## CdSn2Se2Te (space group C2)
PBEsol results
V/N: 26.7 Å³/atom

## In2Al2O3S3 (space group R3), pressurized to 15 GPa
r2SCAN results
average DOS within approximately ±0.2 eV of the Fermi level: 0.142 states/eV per atom

## SiC (space group P3m1)
PBE results
lattice parameter a: 3.094 Å
lattice parameter c: 12.66 Å
density: 3.171 g/cm^3
mean nearest-neighbour distance: 1.895 Å
shortest interatomic distance involving Si: 1.894 Å
lab value: SiC (6H, P63mc): density = 3210 kg/m³ (300 K)

## GeS2-II
vdW-DF-cx results
elastic tensor component C33: 52.23 GPa
elastic tensor component C44: 32.23 GPa
Poisson's ratio (Hill): 0.223
longitudinal wave speed cL in a polycrystal: 3.839 km/s
transverse elastic wave velocity in the polycrystal: 2.293 km/s
Debye temperature (elastic): 267.2 K
lab value: GeS2 (amorphous): Debye temperature = 170 K (low-temperature limit)

## SnSi4Ge5 (space group Imm2)
vdW-DF-cx results
remark: doubtful: it includes the strain energy of another functional's geometry
formation enthalpy: 0.05 eV atom⁻¹

## SnSiGe2 (space group P-4m2), +3.6% uniaxial strain along [001]
HSE06 results
theoretical VBM–CBM gap: 0.25 eV

## SnGeSi14 (space group P-42m)
GFN1-xTB (tight binding) results
remark: without LO-TO splitting
highest optical phonon frequency at Γ: 462 cm⁻¹

## Si9C (space group Imm2), strained +6.75% in shear between [001] and [010]
SevenNet-l3i5 (machine-learned potential) results
strain energy per atom: 15.46 meV per atom
shear stress: 3.948 GPa

## W3MoO12 (space group P4), +1.5% equibiaxial strain in (001), other strain components zero
PBE results
strain energy per atom: 3.320 meV per atom
avg. in-plane stress (+ = tension): 3.771 GPa

## CaPbAl4Te8 (space group P422)
PET-MAD-S 1.6 (machine-learned potential) results
compression modulus: 28 GPa

## In2GaAlN4 (space group Pmm2)
optB88-vdW results
theoretical minimum direct band gap: 0.388 eV

## WS2 (space group P6_3/mmc), same cell size and shape as WSe2
rev-vdW-DF2 results
remark: without LO-TO splitting
highest optical phonon frequency at Γ: 404 cm⁻¹
lab value: WS2 (P63/mmc): highest zone-centre phonon = 438 cm⁻¹ (at 300 K, by infrared reflectance, on a pressed pellet)

## CsMnI3 (space group P6_3/mmc), under biaxial strain of +3% in the (0001) plane
LDA results
magnetic moment per atom: 0.00 Bohr magnetons per atom

## tausonite (SrTiO3), -1% uniaxial deformation along [001]
LDA results
V/N: 11.4 Å³/atom
lab value: unstrained SrTiO3 (Pm-3m): volume = 11.85 Å³/atom (diffraction)

## Ti3CrN4 (space group C2/m)
PBEsol results
average DOS within approximately ±0.2 eV of the Fermi level: 0.356 states/eV per atom
spin polarization ratio near the Fermi energy: -30.76 %
largest atomic spin magnetic moment: 1.293 μB

## CuAl3 (space group R-3m), under biaxial strain of +1% in the (11-20) plane
PBE results
remark: doubtful
⟨vF⟩: 10.25 10⁵ m/s
avg. in-plane stress (+ = tension): 1.268 GPa

## SnMgGe2N4 (space group Cm)
vdW-DF results
hole effective mass (harmonic mean over directions): 0.861 mₑ

## MgLiSn (space group F-43m), +3% uniaxial deformation along [111]
PBE results
average DOS within approximately ±0.2 eV of the Fermi level: 0.435 states/eV per atom
⟨vF⟩: 8.198 10⁵ m/s

## Cs4MgCo3F12 (space group Im-3m)
PBE+U results
formation enthalpy: -2.78 eV atom⁻¹

## LiAsO2 (space group R-3m), same cell size and shape as LiSbO2
GW (G₀W₀@PBE) results
theoretical minimum direct band gap: 2.069 eV

## Co4NiSi10 (space group Immm), +3.6% shear strain between [100] and [001]
GFN1-xTB (tight binding) results
strain energy per atom: 1.325 meV per atom
shear stress: 0.876 GPa

## YZnGaO4 (space group R3m)
BLYP results
electron effective mass m*: 0.37 mₑ

## Ga4AsSb3 (space group R3m)
MACE-MPA-0+D3(BJ) (machine-learned potential) results
V/N: 27.2 Å³/atom

## A-Gd2O3
PBE results
V/N: 14.5 Å³/atom
lab value: Gd2O3 (Ia-3): volume = 15.70 Å³/atom (diffraction)

## Si2As2O (space group Cmc21), -0.75% biaxial strain in the (100) plane
PBEsol results
longest O bond length in the first coordination shell: 1.674 Å
out-of-plane strain normal to (100): 0.191 %

## GaSb3N4 (space group P-43m)
PBE results
formation enthalpy: 0.75 eV atom⁻¹

## Zn4SSeTe2 (space group P2/m)
MACE-MPA-0 (machine-learned potential) results
modulus of rigidity (Hill average): 26.91 GPa
polycrystalline Young's modulus (Hill): 70.40 GPa

## TaC (space group P3m1)
r2SCAN results
average DOS within approximately ±0.4 eV of the Fermi level: 0.370 states/eV per atom

## CoIr3Ni2Si3 (space group P3m1)
r2SCAN results
V/N: 13.7 Å³/atom

## AsAl2B3N6 (space group Amm2)
LDA results
remark: doubtful: it includes the strain energy of another functional's geometry
formation enthalpy: -0.69 eV atom⁻¹

## rock-salt SnP (space group Fm-3m), -4.5% uniaxial deformation along [001]
PBE+D3(BJ) results
V/N: 20.3 Å³/atom

## CdPbTe2 (space group P3m1)
optB88-vdW results
remark: doubtful: it includes the strain energy of another functional's geometry
formation enthalpy: -0.39 eV atom⁻¹